DFT results

In the lab, LuTaO4 (P2/c) shows a volume of 11.92 Å³/atom (diffraction). lutetium orthotantalate (No. 13) was studied in DFT (PBEsol), where its volume equals 11.7 Å³/atom.

Ba2CaSr3F6 (No. 12) was studied in HSE06 hybrid DFT, where its volume equals 26.5 Å³/atom.

KLa2RuO6 (No. 12) was studied in r2SCAN meta-GGA (remark: not the ground state), where its volume equals 15.0 Å³/atom.

Hg5Zn2Te7 (No. 119) was studied in DFT (PBEsol), where its volume equals 32.5 Å³/atom.

In2SeBr3Cl (No. 42) was studied in HSE06 hybrid DFT, where its volume equals 35.4 Å³/atom.

Within r²SCAN+SOC, KH2SI (No. 51) is found to have a volume of 30.6 Å³/atom.

BaLa2Se3 (No. 164) was studied in optB88-vdW, where its volume equals 31.0 Å³/atom.

CuIn3N2S2 (P-4m2) was studied in LAK, where its volume equals 19.0 Å³/atom.

Within DFT (PBEsol), AgCuTl2S4 (No. 82) is found to have a volume of 23.3 Å³/atom.

When ZnP2 (P43212) is measured, the volume is 19.99 Å³/atom (diffraction). α-zinc diphosphide was studied in r2SCAN meta-GGA, where its volume equals 19.7 Å³/atom.

strontium aluminum tantalate (No. 87) was studied in PET-MAD-S 1.6 (machine-learned potential), where its volume equals 11.8 Å³/atom.

ruthenium tetraoxide (No. 121) (pressure: 6 GPa) was studied in PET-MAD-S 1.6+D3(BJ) (machine-learned potential), where its volume equals 12.3 Å³/atom.

MgCd3O4 (No. 47) was studied in HSEsol, where its volume equals 11.9 Å³/atom.

YSc2In2N5 (No. 12) was studied in PET-OMAD-S (machine-learned potential), where its volume equals 12.3 Å³/atom.

Within BEEF-vdW, MgLu2SiO6 (No. 148) is found to have a volume of 10.5 Å³/atom.

Pt2NiRu5 (No. 139) was studied in r2SCAN meta-GGA, where its volume equals 13.6 Å³/atom.

Ca2RhNiZn (No. 44) was studied in PET-OMat-S (machine-learned potential), where its volume equals 20.0 Å³/atom.

ScInS2 (No. 194) (-1.5% equibiaxial strain in (0001)) was studied in DFT (PBEsol), where its volume equals 20.9 Å³/atom.

In the lab, unstrained BN (P63/mmc) shows a volume of 9.04 Å³/atom (diffraction). h-boron nitride (under uniaxial strain of +2.4% in the [1-100] direction) was studied in rev-vdW-DF2, where its volume equals 9.1 Å³/atom.

Experimentally, ZnSb (Pbca) has a volume of 24.41 Å³/atom (diffraction). zinc monoantimonide (No. 2) was studied in DFT-LDA, where its volume equals 24.4 Å³/atom.

Mg2Pd2Al (No. 12) was studied in DFT (PBEsol), where its volume equals 17.2 Å³/atom.

Within HSE06 hybrid DFT, Nb2MoPd (No. 123) is found to have a volume of 16.5 Å³/atom.

Within DFT (PBEsol), PbCd3S4 (Cm) is found to have a volume of 25.2 Å³/atom.

BaZn (No. 221) was studied in MS2, where its volume equals 33.2 Å³/atom.

Mg2SeS (No. 26) was studied in DFT-LDA, where its volume equals 24.0 Å³/atom.

MoVIr2 (P4/mmm) was studied in SCAN, where its volume equals 13.8 Å³/atom.

Within WC, BiAlO3 (P4mm) (at 20 GPa) is found to have a volume of 9.9 Å³/atom.

RuCuAl6 (No. 65) was studied in PET-OMAD-S (machine-learned potential), where its volume equals 14.8 Å³/atom.

Within PET-MAD-S 1.6 (machine-learned potential), CuAuZnGeSe4 (No. 82) is found to have a volume of 23.1 Å³/atom.

LaSc2Zn (No. 99) was studied in r2SCAN meta-GGA, where its volume equals 25.3 Å³/atom.

MgH4O2I2 (No. 12) was studied in DFT (PBEsol), where its volume equals 18.8 Å³/atom.

ScSb3S6 (No. 148) was studied in SevenNet-l3i5 (machine-learned potential), where its volume equals 26.7 Å³/atom.